Calculated properties

compound & symmetry & system & method & remark & result & experiment \\
\hline
SrPbTi2O6 & P4/mmm & P4/mmm order with 67% unlike pairs & HSE06 & doubtful: it includes the strain energy of another functional's geometry & ΔE relative to the Fm$\bar{3}$m configuration 1.001 meV/atom & - \\
Ge2SiN4 & I-42d & -1.2% biaxial strain in the (001) plane & PBEsol & - & mean atomic volume 10.7 Å³/atom & - \\
In5P2AsN2 & Cm & - & r2SCAN & - & mean distance d$_{avg}$ of the 4 nearest atoms from the N site 2.224 Å & - \\
HfMoV2S8 & P2/m & - & MACE-MPA-0 (machine-learned potential) & - & compression modulus 70 GPa & - \\
ZrS$_2$ & P$\bar{3}$m1 & - & PBE+D3(BJ) & - & mass density 3.946 g/cm3; mean nearest-neighbour (NN) spacing 2.557 Å; a 3.634 Å; unit-cell edge length c 5.716 Å; d$_{min}$(Zr–any atom) 2.557 Å & density = 3.87 g/cm³ (C6 (CdI2 type), 298 K), a = 3.661 Å (CdI2 type) \\
FePdB$_2$ & I$\bar{4}$m2 & - & PBEsol & - & mass density 8.545 g/cm3; mean nearest-neighbour (NN) spacing 1.987 Å; a 3.042 Å; unit-cell edge length c 15.44 Å; mean distance d$_{avg}$ of the 7 nearest atoms from the Pd site 2.334 Å & - \\
Ge$_3$S$_5$Se & P3m1 & - & HSE06 & - & calculated direct gap E$_g$,dir 1.226 eV & - \\
antifluorite K$_2$Te & - & shear strain of +4.5% between the [001] and [110] directions & B3PW91 & - & calculated band gap 3.55 eV & - \\
Na$_2$SnAs$_2$ & Ibam & - & PBEsol & - & formation energy -0.29 eV atom⁻¹ & - \\
SnTe & Fm$\bar{3}$m & fixed GeTe cell & MS2 & doubtful & density of states N(E) averaged over approximately E$_F$ ± 0.2 eV 0.111 states/eV per atom & - \\
2H-ZnS & - & -1.5% (0001) biaxial strain, out-of-plane dimension fixed & GW (G0W0 from PBE) & - & calculated direct gap E$_g$,dir 3.298 eV & unstrained ZnS (2H, P63mc): band gap = 3.91 eV (2 K, gap at Gamma) \\
ordered In$_{0.5}$Al$_{0.5}$P & P$\bar{4}$m2 & +1% [001] uniaxial strain, lateral dimensions fixed & PBEsol+D3(BJ) & - & calculated direct gap E$_g$,dir 1.718 eV & In0.5Al0.5P (zincblende random alloy, F-43m): smallest direct gap = 2.6 eV (film, low-temperature optical absorption) \\
GeBiSbTe4 & - & sheet & PET-OMat-S (machine-learned potential) & without LO-TO splitting & highest-frequency Γ mode without LO–TO splitting 164 cm⁻¹ & - \\
Sr$_2$CrN$_3$ & P$\bar{1}$ & - & r2SCAN & - & mean atomic volume 15.7 Å³/atom & volume = 15.60 Å³/atom (173 K, diffraction) \\
CaCu$_5$ & P6/mmm & - & r2SCAN & - & density of states N(E) averaged over approximately E$_F$ ± 0.2 eV 0.404 states/eV per atom & - \\
ordered Sn$_{0.2}$Si$_{0.8}$C & R3m & biaxially strained by +3% in the (0001) plane & WC & - & calculated direct gap E$_g$,dir 2.513 eV & - \\
GaS & - & 2D sheet, fixed GaSe cell & HSE06 & - & calculated direct gap E$_g$,dir 2.705 eV & - \\
Ge$_3$Hf$_2$SnO$_9$ & P3m1 & - & PBEsol & doubtful & harmonic average of the effective mass of holes over crystal directions 5.686 mₑ & - \\
TaHfW$_2$N$_4$ & Cm & - & rSCAN & doubtful: it includes the strain energy of another functional's geometry & formation energy -1.00 eV atom⁻¹ & - \\
CrNiSe$_2$ & P$\bar{3}$m1 & - & r2SCAN & - & mean atomic volume 17.0 Å³/atom & - \\
CaCdAsBr & P$\bar{6}$m2 & fixed CaCdAsCl cell & PBEsol0 & - & calculated band gap 1.39 eV & - \\
PdP$_2$ & C2/c & biaxially strained by +1% in the (001) plane & LDA & doubtful: the gap is so narrow that the bands may be inverted & electron effective mass m* 0.18 mₑ & - \\
anti-CdCl2-type Cs$_2$O & - & - & PBEsol & - & a 4.125 Å; unit-cell edge length c 20.65 Å; mass density 4.614 g/cm3; mean nearest-neighbour (NN) spacing 2.821 Å; shortest center-to-vertex distance in the Cs coordination polyhedron 2.821 Å; longest Cs–neighbour distance in the first coordination sphere 2.821 Å & a = 4.256, c = 18.99 Å (X-ray powder diffraction), density = 4.65 g/cm³ \\
Bi2ScSbTe6 & - & sheet & PBEsol & doubtful & ionization potential 5.03 eV & - \\